First-principles data

Experimentally, Co3(PO4)2 (P21/c) has an ordered moment of 3.49 μB (single crystal, for Co, 4.2 K, single-crystal neutron diffraction). With DFT-HSE06, we obtain for farringtonite-type cobalt orthophosphate a largest unsigned sphere-projected magnetic moment among cobalt sites of 2.66 μB. Experiment gives Sr2CoTeO6 (P21/c) an ordered moment of 2.25 μB (for Co, 4 K, neutron powder diffraction). With DFT-HSE06, we obtain for Sr2CoTeO6 [P-1] a largest unsigned sphere-projected magnetic moment among cobalt sites of 2.63 μB.